DFT results

Within r2SCAN meta-GGA, KCuH2 in C2/m (+3% uniaxial strain along [001]) (remark: without LO-TO splitting) is found to have a top zone-centre optical mode of 1381 cm-1. Within r2SCAN meta-GGA, Al2AsO8P in No. 65 (in the Al2PSbO8 lattice) (remark: without LO-TO splitting) is found to have a top zone-centre optical mode of 815 cm-1. Bi2PdPt2 in No. 166 ((0001) in-plane biaxial strain of +2%, no out-of-plane cell relaxation) was studied in SevenNet-0 (machine-learned potential) (remark: without LO-TO splitting), where its top zone-centre optical mode equals 128 cm-1. Within rigid-ion Morse (force field), zincite (zinc monoxide) ((10-10) in-plane biaxial strain of +2.4%, no out-of-plane cell relaxation) (remark: without LO-TO splitting) is found to have a top zone-centre optical mode of 614 cm-1. Measurements on ZnO (P63mc) find a highest zone-centre phonon of 552 cm⁻¹ (the silent B1 mode, at 10 K, by inelastic neutron scattering, on a single crystal). Within HSE06 hybrid DFT, OsP4 in C2221 (remark: without LO-TO splitting) is found to have a top zone-centre optical mode of 558 cm-1. ordered TiTa0.5Nb0.5Cu4 in No. 12 (ε_biax = +2% in the (010) plane) was studied in r2SCAN meta-GGA (remark: without LO-TO splitting), where its top zone-centre optical mode equals 307 cm-1. Ga4NPSb2 in No. 38 was studied in HSE06 hybrid DFT (remark: without LO-TO splitting), where its top zone-centre optical mode equals 484 cm-1. VRh in Cmmm (+4.5% biaxial strain in the (100) plane) was studied in SevenNet-0 (machine-learned potential) (remark: without LO-TO splitting), where its top zone-centre optical mode equals 278 cm-1. Within r2SCAN meta-GGA, Br3ClCsInRb2 in No. 6 (remark: without LO-TO splitting) is found to have a top zone-centre optical mode of 136 cm-1. Within SG4, ordered HgSe0.5Te0.5 in No. 156 (in the Cd2SeTe lattice) (remark: without LO-TO splitting) is found to have a top zone-centre optical mode of 172 cm-1. Within HSE06 hybrid DFT, Ag2Al2La in No. 139 (remark: without LO-TO splitting) is found to have a top zone-centre optical mode of 339 cm-1. Within r2SCAN meta-GGA, AsRuSe in No. 14 (remark: without LO-TO splitting) is found to have a top zone-centre optical mode of 305 cm-1. Within DFT (PBEsol), CGeO6Sn in No. 149 (remark: without LO-TO splitting) is found to have a top zone-centre optical mode of 816 cm-1. Within MACE-MPA-0 (machine-learned potential), MgCdZn2Se2S2 in C2 (remark: without LO-TO splitting) is found to have a top zone-centre optical mode of 316 cm-1. Within DFT (PBEsol), ScGa2AlN4 in Cmmm (+2% biaxial strain in the (010) plane) (remark: without LO-TO splitting) is found to have a top zone-centre optical mode of 673 cm-1. AlCd2NaS4 in No. 121 (in the NaMg2AlS4 lattice) was studied in r2SCAN meta-GGA (remark: without LO-TO splitting), where its top zone-centre optical mode equals 473 cm-1. Ti2MoZr6N3 in C2/m was studied in PET-MAD-S 1.6 (machine-learned potential) (remark: without LO-TO splitting), where its top zone-centre optical mode equals 689 cm-1. SrMg2P2 in I4/mmm was studied in DFT (PBEsol) (remark: without LO-TO splitting), where its top zone-centre optical mode equals 351 cm-1. Cd2AgSn in F-43m was studied in DFT (PBEsol) (remark: without LO-TO splitting), where its top zone-centre optical mode equals 97 cm-1. Within r2SCAN meta-GGA, CdMgSSe2Zn in No. 9 (+1.5% [010] uniaxial strain, lateral dimensions fixed) (remark: without LO-TO splitting) is found to have a top zone-centre optical mode of 329 cm-1. Within DFT (PBEsol), In3P2N in I-4m2 (remark: without LO-TO splitting) is found to have a top zone-centre optical mode of 416 cm-1. AsAu2InS4 in No. 1 was studied in PET-OMat-S+D3(BJ) (machine-learned potential) (remark: without LO-TO splitting), where its top zone-centre optical mode equals 356 cm-1. Within PET-MAD-S 1.6 (machine-learned potential), Li2S2ScSe2Tl in No. 1 (uniaxially strained by -1.5% along [010]) (remark: without LO-TO splitting) is found to have a top zone-centre optical mode of 368 cm-1. Within DFT (PBEsol), SrP2O6 in P-31m (remark: without LO-TO splitting) is found to have a top zone-centre optical mode of 900 cm-1.